{"formula": "YSc2N3", "sg": "I4/mmm, no. 139", "xc": "PET-MAD-S 1.6 (machine-learned potential)", "formation enthalpy [eV per atom]": -2.08}
{"formula": "K3S2O", "sg": "P3, no. 143", "case": "-0.8% biaxial strain parallel to (0001)", "xc": "PBE", "remark": "doubtful", "mh* (harmonic average over directions) [m_0]": 3.709}
{"formula": "NiAgIn", "sg": "P3m1, no. 156", "xc": "SevenNet-0 (machine-learned potential)", "softest optical mode frequency at q = 0 (negative if unstable) [cm-1]": 52.84}
{"formula": "Ca4ZnO5", "sg": "I4/mmm, no. 139", "case": "+3% strain along the [001] axis, no transverse cell relaxation", "xc": "PBE", "mean nearest-neighbor separation [Å]": 2.302, "shortest O–neighbor distance in the first coordination shell [Å]": 2.233, "maximum distance from O to its first-shell neighbors [Å]": 2.563}
{"formula": "Sr2TiRuS6", "sg": "I4/m, no. 87", "xc": "LAK", "remark": "doubtful: it includes the strain energy of another functional's geometry", "formation enthalpy [eV per atom]": -1.40}
{"formula": "wurtzite indium(III) arsenide", "sg": "P63mc, no. 186", "xc": "LAK", "atomic volume [Å^3/atom]": 30.0, "observed": "InAs (F-43m): volume = 27.79 Å³/atom (diffraction)"}
{"formula": "MgCdZn8O10", "sg": "P3m1, no. 156", "case": "uniaxial strain ∥ [1-100]: -1%", "xc": "PBEsol", "remark": "doubtful: the gap is so narrow that the bands may be inverted", "CBM effective mass [m_0]": 0.15}
{"formula": "mercury(I) iodide", "sg": "Fm-3m, no. 225", "xc": "r²SCAN+D3(BJ)", "mean nearest-neighbor separation [Å]": 3.214, "lattice parameter along the a axis [Å]": 6.427, "shortest distance between mercury and a neighbouring atom [Å]": 3.214}